First-principles data

## Ba5P4 in Cmce, +1.5% biaxial strain in the (001) plane
r2SCAN meta-GGA results
lowest optical phonon at the zone centre (negative if imaginary): 18.99 cm⁻¹
mean electronic relative permittivity: 8.080
long-wavelength refractive index (mean over directions): 2.843

## LaYO2H2 in P-4m2, 1 + 1 superlattice
r2SCAN meta-GGA results
hole mass (harmonic mean over directions): 1.588 m_e

## Cd₃SbBr₃ in Pm, No. 6
evGW@r2SCAN results
calculated band gap: 1.56 eV

## Cs₂GeF₂Cl₄ in I4/mmm, No. 139
r2SCAN meta-GGA results
mean electronic relative permittivity: 2.446
long-wavelength refractive index (mean over directions): 1.564
birefringence (extraordinary less ordinary index): -0.058

## Lu2CrO6 in I-42m, +4.5% shear strain between [110] and [001]
PET-MAD-S 1.6 (machine-learned potential) results
energy relative to the unstrained cell: 1.139 meV/atom
shear stress: 0.585 GPa

## Ag2CoSnS4 in I-42m, -1.6% biaxial strain in the (100) plane
HSE06 hybrid DFT results
lattice constant c: 11.96 Å
density: 4.748 g/cm³
mean distance to the nearest neighbour: 2.402 Å
shortest distance from S to its first shell of neighbours: 2.343 Å
longest distance from S to its first shell of neighbours: 2.548 Å
strain normal to the (100) plane: 2.289 %

## T′-lanthanum copper oxide
PET-MAD-S 1.6 (machine-learned potential) results
remark: without LO-TO splitting
highest zone-center phonon: 485 cm⁻¹
measured: La2CuO4 (Cmce): highest zone-centre phonon 684 cm⁻¹ (10 K, infrared reflectance with Kramers-Kronig analysis)

## Ga2Al5Sb7 in R3m
DFT (PBEsol) results
hole mass (harmonic mean over directions): 0.125 m_e
shear modulus (Hill average): 29.69 GPa
Young's modulus (Hill average): 75.10 GPa
elastic constant C11: 97.95 GPa
elastic constant C12: 33.62 GPa

## LaCu₄In₂ in I4/mmm, No. 139
DFT (PBEsol) results
formation energy: -0.18 eV per atom

## Mg2As2O7 in C2/m, at 15 GPa
HSE06+BSE results
binding energy of the lowest direct exciton: 0.913 eV
energy of the lowest bright exciton: 5.293 eV
refractive index at 589 nm with excitons: 1.782

## MgCdCu4O6 in Pmm2
r2SCAN meta-GGA results
formation energy: -1.13 eV per atom

## TiZrV₂N₄ in P3m1, No. 156
DFT (PBEsol) results
remark: without LO-TO splitting
highest zone-center phonon: 692 cm⁻¹

## GdOs₂Si₂ in I4/mmm, No. 139
DFT-LDA results
magnetic moment: 0.00 μB per atom

## BaCuSn in P6₃/mmc, No. 194
HSE06 hybrid DFT results
density of states within about 0.2 eV of the Fermi level: 0.538 states/eV per atom

## zircon-type LuVO4 in I41/amd, +2.4% uniaxial strain along [001], other dimensions held
HSE06+BSE results
remark: doubtful
binding energy of the lowest direct exciton: 1.077 eV
energy of the lowest bright exciton: 3.886 eV
refractive index at 589 nm with excitons: 2.196

## AlGaSnI₆ in R3, No. 146
rVV10 results
volume: 40.5 Å³ per atom